Computed values

Compound  Space group  Method  Remark  Bulk modulus B [GPa]  measured
Hf2WSi2  P4/mbm, tetragonal  r²SCAN  -  191  -
Co4Cu  R-3m, rhombohedral  MEAM (force field)  -  194  -
Ga2SeSTe  Cc, monoclinic  GGA-PBEsol  -  26  -
ZrMn6AlSn5  P-6m2, hexagonal  PET-OMat-S (machine-learned potential)  -  90  -
MgY2CoC  P4/mmm, tetragonal  HSE  -  96  -
Y3Sn3Ge  Cmcm  PET-MAD-S 1.6 (machine-learned potential)  -  61  -
NaAgGa2Te4  I-42m, tetragonal  PET-OMat-S+D3(BJ) (machine-learned potential)  -  36  -
Ti5Cr3N8  P4mm, tetragonal  MACE-MPA-0 (machine-learned potential)  -  213  -
Sc2AlN3  I4/mmm, tetragonal  r²SCAN  -  219  -
K5AuP2  R-3m, rhombohedral  PET-OMat-S (machine-learned potential)  -  20  -
CoCuAl  P3m1  PET-OMat-S (machine-learned potential)  -  132  -
SrCa3Al4O10  P1, triclinic  rigid-ion Morse (force field)  -  148  -
Co3Ni2Cu3  R3m, rhombohedral  EAM (force field)  -  150  -
MnIrCoGe  F-43m, cubic  HSE  -  182  -
α-rubidium azide  I4/mcm, tetragonal  HSE  -  18  bulk modulus 18.4 GPa (295 K, in-situ high-pressure X-ray diffraction)
Zr3Co2RhCu3Si6  F222, orthorhombic  MACE-MPA-0 (machine-learned potential)  -  161  -
LaCoIrGe2  I-4m2  PET-OMat-S (machine-learned potential)  -  114  -
ZrScAl6  Fm-3m  MACE-MPA-0 (machine-learned potential)  -  98  -
Nb2Au3  I4/mmm  GGA-PBEsol  -  193  -
AgIn4  I4/m, tetragonal  GGA-PBEsol  -  44  -
Fe3Co3Pt2  Fmmm  r²SCAN  doubtful: it relaxed to a cell whose proportions differ from the given one's by over 8%  194  -
MnFe2PdNi2  P4mm, tetragonal  MACE-MPA-0 (machine-learned potential)  -  138  -
TlHfSe2Cl  P21/m, monoclinic  GGA-PBEsol  -  23  -
MoCoGe  Pnma, orthorhombic  GGA-PBEsol  -  244  -
YAu3  Pmmn  r²SCAN  -  111  -
CaZnSiGeN4  I-4, tetragonal  MACE-MPA-0 (machine-learned potential)  -  151  -
CoNi5  P4/mmm, tetragonal  PET-OMat-S (machine-learned potential)  -  201  -
RhPoBr  C2/m, monoclinic  BEEF-vdW  -  17  -
NiPt5Al2  I4/mmm, tetragonal  r²SCAN  -  237  -
Cd2SnBr6  C2/m, monoclinic  rVV10  -  21  -
Li2BeGeSe4  I-4, tetragonal  MACE-MPA-0+D3(BJ) (machine-learned potential)  -  46  -
BaMg2Ga6  Immm  PET-OMat-S (machine-learned potential)  -  43  -